Comparing methods with experiment: formation energy

Tl6SBr4 (P4/mnc)
- calculated, r²SCAN+rVV10: -0.821 eV/atom
- lab: -791.3 kJ/mol, or -0.7456 eV/atom (formation enthalpy, 298 K, EMF)

SnSe (Pnma)
- calculated, HSE06+D3: -0.507 eV/atom
- lab: -94.1 kJ/mol, or -0.488 eV/atom (formation enthalpy, 298 K)
- lab: -21.7 kcal/mol, or -0.471 eV/atom (formation enthalpy, 298 K, hot-zone calorimetry)
- lab: -21.5 kcal/mol, or -0.466 eV/atom (formation enthalpy, 298 K)

hexagonal Laves phase CaMg2
- calculated, LDA: -0.132 eV/atom
- calculated, r2SCAN: -0.132 eV/atom
- calculated, HSE06: -0.128 eV/atom
- lab: -39.42 kJ/mol, or -0.1362 eV/atom (formation enthalpy, acid solution calorimetry)

MgB4 (Pnma)
- calculated, PBE: -0.14 eV/atom
- calculated, HSE06: -0.152 eV/atom
- calculated, LAK: -0.147 eV/atom
- lab: -105.02 kJ/mol, or -0.21769 eV/atom (formation enthalpy, powder, 298.15 K, equilibrium pressure)
- lab: -25.1 kcal/mol, or -0.218 eV/atom (formation enthalpy, 298 K, high-temperature equilibrium)
- lab: -71.93 kJ/mol, or -0.1491 eV/atom (formation enthalpy, calorimetry)
- lab: -105.1 kJ/mol, or -0.2179 eV/atom (formation enthalpy, 298 K)